At the r2SCAN+D3(BJ)-ATM level, ScZnTl (space group P6_3/mmc) shows a cell volume per atom of 19.9 Å3/atom.
According to PBE, AlSb (space group F-43m) (remark: doubtful) has a mean electronic dielectric constant ε_∞ of 12.16. In experiments on AlSb (F-43m), the electronic permittivity is 9.88 (cubic).
According to LDA, Sc3InAlN5 (space group R3m) (+1.2% biaxial strain in the (0001) plane) has a calculated smallest valence-to-conduction band gap at the same k-point of 1.628 eV.
According to PBE+D3(BJ), SnHgSe2 (space group Cm) has a cell volume per atom of 26.3 Å3/atom.
According to r2SCAN+rVV10, WMoSe2Te2 (space group P3m1) has a cell volume per atom of 23.1 Å3/atom.
At the PBE level, CdZnO2 (space group Pmc2_1) (+1.5% uniaxial strain parallel to [100]) shows an a-axis lattice constant of 3.492 Å, a lattice parameter b of 6.031 Å, a lattice constant c of 5.557 Å, a volumetric mass density of 5.955 g/cm^3, a nearest-neighbor distance averaged over all atoms of 2.059 Å and a smallest first-neighbour distance of cadmium of 2.214 Å.
According to PBEsol, Na3Fe3GeO8 (space group P2/m) has an average distance from the Fe site to its 6 nearest neighbors of 2.000 Å.
At the GFN1-xTB (tight binding) level, Si shows a cell volume per atom of 22.0 Å3/atom. Measurements on it find a volume of 20.02 Å³/atom (298 K, diffraction).
At the PET-MAD-S 1.6 (machine-learned potential) level, GaH2F (space group P4/mmm) shows a formation enthalpy of -0.76 eV/atom.
According to PBE, LiAgGa2S4 (space group I-42m) has an electron band mass of 0.24 m_e.
At the BKS (force field) level, α-quartz SiO2 (-2.4% uniaxial strain parallel to [0001]) shows an E_strain of 2.467 meV atom⁻¹ and a uniaxial stress (+ tensile, − compressive) of -2.596 GPa.
According to PBE, MnTe (space group P6_3/mmc) has a calculated smallest valence-to-conduction band gap at the same k-point of 0.696 eV. In experiments on MnTe (NiAs type, P63/mmc), the smallest direct gap is 1.3 eV (approximate).
At the PBE+D3 level, SnSiO4 (space group C2) (-3% uniaxial strain parallel to [001]) shows a calculated smallest valence-to-conduction band gap at the same k-point of 2.946 eV.
At the PBE level, Na3LiZn2S4 (space group Imm2) (+2.4% uniaxial strain along [100], other dimensions held) shows a calculated smallest valence-to-conduction band gap at the same k-point of 1.625 eV.
According to PBEsol, NiVAs2 (space group Pmn2_1) (+0.8% uniaxial strain parallel to [100]) has an a-axis lattice constant of 3.394 Å, a lattice parameter b of 5.525 Å, a lattice constant c of 6.132 Å, a volumetric mass density of 7.494 g/cm^3, a nearest-neighbor distance averaged over all atoms of 2.394 Å and a smallest first-neighbour distance of nickel of 2.402 Å.
At the PBE level, KBiHf2O6 (space group Amm2) ((100) biaxial strain, ε_∥ = +1.5%, ε_⊥ = 0) shows a calculated energy band gap of 3.57 eV.
At the PBEsol level, CuNi2O4 (space group Fd-3m) shows a net magnetization of 0.11 μB per atom.
At the r2SCAN level, Na2H8AsPO10 (space group Pm) (at 3 GPa) shows a calculated smallest valence-to-conduction band gap at the same k-point of 5.294 eV.
At the mBJ level, ScGaAl2N4 (space group Pm) (-1.6% (001) biaxial strain) shows an electron band mass of 0.38 m_e.
According to TPSS, BaCa2Ti3O9 (space group Cmmm) has an electron band mass of 0.57 m_e.
According to optB86b-vdW, Ni4GeSi (space group R-3m) has a formation enthalpy of -0.28 eV/atom.
According to LAK, CdTiAs2 (space group R3m) (remark: doubtful: it includes the strain energy of another functional's geometry) has a formation enthalpy of -0.26 eV/atom.
According to PBEsol, Ge4WZrO8 (space group P2/m) has an average distance from the Zr site to its 6 nearest neighbors of 2.105 Å.
At the r2SCAN level, a nanosheet of PtSSe (ε_biax = +1.5% in plane) shows an E_strain of 5.759 meV atom⁻¹ and an avg. in-plane σ_2D (tension > 0) of 1.624 N/m.